{"formula": "Al₅NAs₂Bi₂", "sg": "R3m", "xc": "rVV10", "average DOS within approximately ±0.2 eV of the Fermi level [states/eV per atom]": 0.181}
{"formula": "ZrS₃", "sg": "Cmcm", "case": "+1% axial strain in the [001] direction", "xc": "LDA", "mh* (harmonic average over directions) [m_e]": 1.271, "observed": "unstrained ZrS3 (P21/m): hole mass = 0.49 m_e (along a, nano-ARPES)"}
{"formula": "Cu₅Si", "sg": "P6̄2m", "xc": "MACE-MPA-0 (machine-learned potential)", "remark": "without LO-TO splitting", "highest-frequency Γ mode without LO–TO splitting [cm-1]": 278}
{"formula": "Sc3PdNi2", "sg": "P4/mmm", "xc": "LDA", "average DOS within approximately ±0.2 eV of the Fermi level [states/eV per atom]": 0.630}
{"formula": "rutile-type IrO₂", "xc": "GGA-PBEsol", "average DOS within approximately ±0.2 eV of the Fermi level [states/eV per atom]": 0.477}
{"formula": "ordered CrS₁.₅Se₀.₅", "sg": "P3m1", "case": "+0.5% equibiaxial strain in (0001)", "xc": "rev-vdW-DF2", "theoretical minimum direct energy gap [eV]": 0.521}
{"formula": "AlAuSiSe₄", "sg": "I4̄", "xc": "GGA-PBEsol", "remark": "without LO-TO splitting", "highest-frequency Γ mode without LO–TO splitting [cm-1]": 416}
{"formula": "Cu₃PSe₄", "sg": "I4̄2m", "xc": "vdW-DF3-opt1", "remark": "without LO-TO splitting", "highest-frequency Γ mode without LO–TO splitting [cm-1]": 341}
{"formula": "Ta3MoO8", "sg": "I4/mmm", "xc": "HISS", "largest local spin magnetic moment μ_spin [μ_B]": 1.535}
{"formula": "TaRu4Al3", "sg": "P4/mmm", "xc": "HSE06", "atomic volume [Å3/atom]": 13.8}
{"formula": "ZrSeTe", "sg": "P2₁/m", "xc": "vdW-DF2", "average DOS within approximately ±0.4 eV of the Fermi level [states/eV per atom]": 0.213}
{"formula": "W₂MoHfO₁₀", "sg": "Cm", "xc": "HSE06", "largest local spin magnetic moment μ_spin [μ_B]": 0.922}
{"formula": "W", "xc": "MACE-MPA-0 (machine-learned potential)", "atomic volume [Å3/atom]": 16.0, "observed": "volume = 15.85 Å³/atom (298 K, diffraction)"}
{"formula": "Zn₆N", "sg": "P3̄1m", "xc": "MACE-MPA-0 (machine-learned potential)", "remark": "without LO-TO splitting", "highest-frequency Γ mode without LO–TO splitting [cm-1]": 307}
{"formula": "Rb2GeClBr3", "sg": "Immm", "xc": "GGA-PBEsol", "atomic volume [Å3/atom]": 34.0}
{"formula": "rhombohedral NbKO₃", "sg": "R3m", "case": "+1% equibiaxial strain in (101̄0)", "xc": "B3PW91", "theoretical minimum direct energy gap [eV]": 4.566}
{"formula": "In₃AgSb₂Te₂", "sg": "P4̄m2", "xc": "B3LYP", "theoretical minimum direct energy gap [eV]": 0.762}
{"formula": "MnAu6Ag2", "sg": "C2/m", "xc": "HSE06", "average DOS within approximately ±0.2 eV of the Fermi level [states/eV per atom]": 0.234, "spin polarization ratio near the Fermi energy [%]": 6.33, "largest local spin magnetic moment μ_spin [μ_B]": 4.573}
{"formula": "InMn₄Zr", "sg": "F4̄3m", "case": "spin-parallel state", "xc": "r²SCAN", "average DOS within approximately ±0.2 eV of the Fermi level [states/eV per atom]": 0.501, "spin polarization ratio near the Fermi energy [%]": 25.01, "largest local spin magnetic moment μ_spin [μ_B]": 3.614}
{"formula": "SnGa₂Rh₂", "sg": "P3̄m1", "xc": "PBEsol+DMFT", "maximum dynamically screened moment of a d shell in the paramagnetic state [μ_B]": 0.029, "largest instantaneous d-shell magnetic moment [μ_B]": 1.141, "ratio of the quasiparticle effective mass to the band mass": 1.061}
{"formula": "Co₂NbMg", "sg": "Fm3̄m", "xc": "r²SCAN", "formation enthalpy [eV atom⁻¹]": -0.05}
{"formula": "VNbCaO₆", "sg": "Cm", "case": "[010]–[100] shear strain: +4.5%", "xc": "TASK", "remark": "doubtful", "conduction-band effective mass [m_e]": 2.65}
{"formula": "Sr2NI", "sg": "R-3m", "xc": "HSE06", "theoretical minimum direct energy gap [eV]": 2.910, "Hill shear modulus [GPa]": 27.00, "isotropic Young's modulus in the Voigt–Reuss–Hill (VRH) scheme [GPa]": 67.48, "elastic stiffness constant C11 [GPa]": 87.41, "elastic stiffness constant C12 [GPa]": 30.34, "elastic stiffness constant C13 [GPa]": 21.57}
{"formula": "Cu₅Ge", "sg": "C2/m", "case": "-1.2% equibiaxial strain in (100)", "xc": "r²SCAN", "theoretical VBM–CBM gap [eV]": 0.00}